Crystal & Symmetry & Case & Method & Remark & Result & observed \\
\hline
GaAlN2 & P3m1 & +1% uniaxial strain along [1-100] & HSE06@PBE & - & calculated bandgap energy 3.81 eV & - \\
Pb4GeSn3 & P2 & - & LDA & - & ΔHf 0.15 eV atom⁻¹ & - \\
ordered In0.5Al0.5N & P3m1 & uniaxial [0001] strain of +1.5% & HSEsol & - & calculated minimum direct band gap 1.427 eV & In0.5Al0.5N (alloy, wurtzite, P63mc): optical gap = 2.56 eV (film, sputtered on sapphire, degenerate n-type 10^20-10^21 cm-3, Burstein-Moss shifted) \\
ordered Sn0.125Si0.375Ge0.5 & Pmm2 & - & PBEsol & - & a 4.016 angstrom; lattice parameter b 8.043 angstrom; lattice parameter c 5.693 angstrom; crystallographic density Dx 4.456 g cm⁻³; average nearest-neighbour interatomic distance 2.430 angstrom & - \\
Fe-Co-Pd compound FeCo2Pd & P4mm & - & r²SCAN & doubtful: it includes the strain energy of another functional's geometry & ΔHf -0.03 eV atom⁻¹ & - \\
calcium cadmium chloride CaCdCl4 & - & 2D sheet, uniaxial strain of +3% in the sheet plane, transverse to the shortest primitive vector, no Poisson relaxation & PBE & - & E(ε) − E(0) 2.215 meV atom⁻¹; 2D uniaxial stress σ (positive in tension) 0.693 N/m & - \\
MoWS3Se & Cm & - & r2SCAN+D3(BJ) & - & a 12.67 angstrom; lattice parameter b 3.203 angstrom; lattice parameter c 5.546 angstrom; crystallographic density Dx 6.781 g cm⁻³; average nearest-neighbour interatomic distance 2.421 angstrom; β (conventional cell) 98.21 ° & - \\
Hg2SeTe & P3m1 & - & PET-OMat-S (machine-learned potential) & - & cell volume per atom 33.9 A^3/atom & - \\
BiRu3Hf3AsP & P-6 & - & PBEsol & - & density of states N(E) averaged over approximately EF ± 0.2 eV 0.452 states/eV per atom & - \\
Cr7MoN8 & Cm & - & PBE & doubtful & distance from molybdenum to the closest atom in its first coordination shell 2.051 angstrom; largest Mo–ligand distance in the first coordination shell 2.138 angstrom & - \\
nickel antimonide Ni3Sb & Pm-3m & - & PBEsol & - & crystallographic density Dx 9.913 g cm⁻³; average nearest-neighbour interatomic distance 2.603 angstrom; a 3.681 angstrom; avg. NN distance at the Sb site (12 neighbors) 2.603 angstrom & - \\
sodium copper phosphide Na3Cu3P2 & Pmmm & - & PBEsol & - & ΔHf 0.24 eV atom⁻¹ & - \\
palladium tungsten sulfide PdWS4 & Imma & - & PET-OMat-S (machine-learned potential) & - & cell volume per atom 20.4 A^3/atom & - \\
Co3RuGe2Si2 & Cm & under biaxial strain of -3% in the (001) plane & optB86b-vdW & - & density of states N(E) averaged over approximately EF ± 0.2 eV 0.570 states/eV per atom & - \\
ZrC & P63/mmc & - & LDA & - & calculated bandgap energy 0.00 eV & - \\
GeHf2N4 & Pm & - & LDA & doubtful: it includes the strain energy of another functional's geometry & ΔHf -1.19 eV atom⁻¹ & - \\
CoWGe2Si2 & P4/mmm & - & PBE & doubtful: it includes the strain energy of another functional's geometry & ΔHf -0.01 eV atom⁻¹ & - \\
Cd2STe & P3m1 & - & PET-OMat-S (machine-learned potential) & - & wavenumber of the lowest-lying optical phonon at the Brillouin zone centre (negative if imaginary) 33.64 cm⁻¹ & - \\
GaBi & P4/nmm & - & revPBE & - & density of states N(E) averaged over approximately EF ± 0.4 eV 0.330 states/eV per atom & - \\
beta-tin Ge & - & - & PBE & - & transverse sound velocity vt of the polycrystalline aggregate 2.349 km/s; Debye temperature derived from elastic moduli 288.2 K & Ge (cubic, Fd-3m): transverse speed of sound = 3.2 km/s; Ge (phase not stated): Debye temperature = 373 K (calorimetric, crystalline) \\
PbHgS2 & P3m1 & - & GLLB-SC & - & calculated bandgap energy 1.38 eV & - \\
zinc manganese titanium oxide ZnMn2Ti2O8 & Cmce & - & PBE+U & - & ΔHf -2.58 eV atom⁻¹ & - \\
MgH2 & Pa-3 & - & PBEsol & - & structural energy difference relative to the Pbcn form 19.83 meV atom⁻¹ & - \\
ordered Sc0.8Al0.2N & I4/mmm & - & PET-OMAD-S (machine-learned potential) & - & incompressibility 199 GPa & - \\
cesium vanadium iodide CsVI3 & P63/mmc & FM & r²SCAN & - & cell volume per atom 40.6 A^3/atom & CsVI3 (P63/mmc): volume = 38.72 Å³/atom (diffraction) \\
Al2Cu2SbPCl2 & C2 & under biaxial strain of -1.6% in the (100) plane & PBE & - & a 12.56 angstrom; lattice parameter b 5.673 angstrom; lattice parameter c 6.378 angstrom; crystallographic density Dx 3.287 g cm⁻³; average nearest-neighbour interatomic distance 2.280 angstrom; distance from copper to the closest atom in its first coordination shell 2.176 angstrom & - \\
potassium copper bismuth bromide K2CuBiBr6 & Fm-3m & - & PET-MAD-S 1.6 (machine-learned potential) & - & wavenumber of the lowest-lying optical phonon at the Brillouin zone centre (negative if imaginary) -41.09 cm⁻¹ & - \\
GeSe & - & 2D sheet, +2.4% uniaxial strain along the shortest lattice vector & HSEsol & doubtful: the k-points may have missed a band edge, or a crossing of bands & calculated bandgap energy 1.26 eV & - \\
AlInO3 & R3c & - & HSE06 & - & calculated minimum direct band gap 4.087 eV & - \\
ordered Ge0.2Si0.8 & R-3m & - & Tersoff (force field) & - & cell volume per atom 20.5 A^3/atom & - \\
As2Te2S & R3m & - & LDA & - & cell volume per atom 23.8 A^3/atom & - \\
W3Mo & R-3m & - & r²SCAN & - & cell volume per atom 15.9 A^3/atom & - \\